| formula | symmetry | system | method | remark | result | experimental value |
|---|---|---|---|---|---|---|
| Pd-Au compound Pd3Au | #139 | -1.5% biaxial strain in the (100) plane | EAM (force field) | - | lowest optical phonon at the zone centre (negative if imaginary) 110.5 cm⁻¹ | - |
| Y-Fe-Zn compound Y3Fe2Zn | #123 | - | HSE06 | doubtful | lowest optical phonon at the zone centre (negative if imaginary) 77.63 cm⁻¹ | - |
| 8H-CSi | #186 | at 2 GPa | r2SCAN+D4 | - | lowest optical phonon at the zone centre (negative if imaginary) 115.2 cm⁻¹; mean electronic relative permittivity 6.555; long-wavelength refractive index (mean over directions) 2.560; birefringence (extraordinary less ordinary index) 0.031 | CSi (8-layer polytype, P63mc): size of the birefringence 0.0377 (doped, at 584 nm, interference fringes in a prism); CSi (moissanite, P63mc) at ambient pressure: refractive index 2.69 (single crystal); CSi (phase not stated) at ambient pressure: electronic permittivity 6.7 (approximate) |
| ordered In0.5Al0.25Ga0.25As0.5Sb0.5 | #6 | +3% biaxial strain in the (001) plane, other dimensions held | PBEsol | - | lowest optical phonon at the zone centre (negative if imaginary) 43.77 cm⁻¹ | - |
| Ge3Si11 | #160 | +1.6% uniaxial strain along [1-100] | HSE06 | - | lowest optical phonon at the zone centre (negative if imaginary) 55.92 cm⁻¹ | - |
| CaFe2O4-type In2O4Sr | - | +1.6% biaxial strain in the (001) plane, other dimensions held | PBEsol | - | lowest optical phonon at the zone centre (negative if imaginary) 62.88 cm⁻¹; mean electronic relative permittivity 4.772; long-wavelength refractive index (mean over directions) 2.184 | - |
| F3Na3O3W | #146 | -1.2% uniaxial strain along [0001] | PBEsol | - | lowest optical phonon at the zone centre (negative if imaginary) 122.7 cm⁻¹; mean electronic relative permittivity 2.498; long-wavelength refractive index (mean over directions) 1.581; birefringence (extraordinary less ordinary index) -0.084 | - |
| ordered SnSi1.5Ge0.5C2 | #160 | at 6 GPa | PET-OMAD-S (machine-learned potential) | - | lowest optical phonon at the zone centre (negative if imaginary) 64.46 cm⁻¹ | - |